[HISS] (110)-oriented Mg2La3In surface (P4/mmm, no. 123), 5.5 Å thick film: work function = 3.35 eV
[r²SCAN+rVV10] HfSTe (P2/m, no. 10), two-dimensional structure, 4L (remark: doubtful): work function = 5.07 eV
[HSE06] (11-20)-oriented RuCoCu2Al6 surface (P3m1, no. 156), 4.1 Å thick film: work function = 4.43 eV
[vdW-DF2] NbW2Mo3 (Cmmm), (010) surface, 19.0 Å film: work function = 3.62 eV
[HISS] ZrV2Te6, Bi substituting for Te (next to 2 V and 1 Zr) in a sheet, 1 in 18 (remark: doubtful: this k-mesh is coarse for a metal): work function = 5.52 eV
[r2SCAN] (100)-oriented ScFeSi surface (P4/nmm, no. 129), 9.7 Å thick film (remark: doubtful): work function = 4.08 eV
[PBEsol] (100)-oriented Z-phase TaCrN surface (P4/nmm, no. 129), 7.5 Å thick film: work function = 4.27 eV
[r2SCAN] TiNi5Cu2 (I4/mmm), (100) surface, 7.2 Å film: work function = 4.61 eV
[r2SCAN] (110)-oriented RuCu2Al3 surface (P4/mmm, no. 123), 12.8 Å thick film: work function = 4.71 eV
[r²SCAN+D4] CeCu2Si2 (I4/mmm), (100) surface, 8.1 Å film: work function = 3.91 eV
[HSE12s] MoRu2, (0001) thin film, thickness of about 13 Å, with substitution of the outermost Ru by Fe (remark: doubtful): work function = 4.39 eV
[HSE06] (11-20)-oriented AgZn2Ga surface (R3m, no. 160), 7.3 Å thick film: work function = 4.02 eV
[LDA] (11-20)-oriented RuIrPd surface (P3m1, no. 156), 5.4 Å thick film: work function = 4.97 eV
[r2SCAN] (101)-oriented CaV2Ga4 surface (I4/mmm, no. 139), 4.0 Å thick film: work function = 4.63 eV
[v2-sregTM] ScTi3, (001) thin film, ~9 Å thick ({0001} of the parent hexagonal lattice): work function = 4.19 eV
[r2SCAN] (010)-oriented PtPd5GeSi2 surface (Amm2, no. 38), 11.2 Å thick film: work function = 4.61 eV
[PBEsol] (010)-oriented La3Bi2Te surface (Immm, no. 71), 9.8 Å thick film: work function = 3.26 eV
[r2SCAN] MnFe2Ni3 (C2/m), (100) surface, 11.1 Å film: work function = 4.11 eV
[LDA] NbNiAl2 (I-4m2), (100) surface, 7.5 Å film: work function = 4.21 eV
[rMS-RPBEl] Ru2PtGa3, (010) thin film, around 13 Å thick, {110} surface in the parent cubic setting, substitutional Fe on the outermost Ru sites: work function = 4.42 eV
[vdW-DF2] (101)-oriented rutile molybdenum(IV) oxide surface (P4_2/mnm, no. 136), 7.8 Å thick film: work function = 4.63 eV [observed: MoO2 (monoclinic distorted rutile, P21/c): work function = 5.15 eV (VLEED)]
[rev-vdW-DF2] Co3Ni (Pm-3m), (111) surface, 4.0 Å film: work function = 5.28 eV
[HSE06] (11-20)-oriented InAu2Sb surface (R-3m, no. 166), 4.2 Å thick film: work function = 4.13 eV
[PBEsol] (100)-oriented gadolinium ditelluride surface (P4/nmm, no. 129), 6.6 Å thick film: work function = 4.34 eV
[r²SCAN+SOC] La5As4Bi (I4/mmm), (110) surface, 12.4 Å film: work function = 3.62 eV
[PBEsol] (100)-oriented SrMg4 surface (I4/m, no. 87), 10.8 Å thick film (remark: doubtful: the cells may differ in a second way, such as a distortion that only some of them made, so their differences needn't come from the stated change): work function = 2.84 eV
[PBEsol] TiAu2Al (Fm-3m), (110) surface, 6.8 Å film: work function = 4.53 eV
[LDA] (010)-oriented MgZr3Pt2PdAl2 surface (Amm2, no. 38), 18.6 Å thick film: work function = 4.13 eV
[LDA] Ag4Al (I4/m), (110) surface, 9.0 Å film: work function = 4.22 eV
[PBEsol] (110)-oriented Zr5Ru surface (P4/mmm, no. 123), 9.2 Å thick film: work function = 4.00 eV
[HSE06] (11-20)-oriented Ti4CuGaN2 surface (P-6m2, no. 187), 5.9 Å thick film: work function = 3.16 eV
[PBEsol] Hf2InN (R3m), (11-20) surface, 8.0 Å film: work function = 3.53 eV